Simulation summary

Experiment gives IrGa (Pm-3m) a volume of 13.55 Å³/atom (diffraction).
Q: What does DFT (PBEsol) give for CsCl-type IrGa?
A: The volume per atom is 14 Å^3/atom.

Task: estimate the SevenNet-l3i5 (machine-learned potential) result for NiMo (#10).
Answer: volume per atom 13 Å^3/atom

Task: estimate the PET-OMAD-S (machine-learned potential) result for NiAs-type titanium monosulfide (+2.25% biaxial strain in (0001), no Poisson relaxation) (remark: without LO-TO splitting).
Answer: highest-frequency Γ mode without LO–TO splitting 326 cm⁻¹

Q: What does DFT (PBEsol) give for YPt₂InP (#129)?
A: The density is 10.86 g/cm^3, the average nearest-neighbor distance is 2.630 Å, the unit cell dimension a is 4.367 Å, the c is 10.02 Å and the average distance from the P site to its 4 nearest neighbors is 2.363 Å.

Task: estimate the HSE06 hybrid DFT result for OsGe (#198) (lattice parameters set to OsSi values).
Answer: calculated energy gap 0.9 eV

Q: What does PBE+D3(BJ) give for CuCoS₂ (#187)?
A: The net magnetic moment μ is 0.4 Bohr magnetons per atom.

Q: What does GFN1-xTB (tight binding) give for NaAg₃I₄ (#215)?
A: The calculated smallest direct gap is 2.885 eV.

Task: estimate the GFN1-xTB (tight binding) result for SnSi₄Ge₅ (#119) (+1% [001] uniaxial strain).
Answer: volume per atom 24 Å^3/atom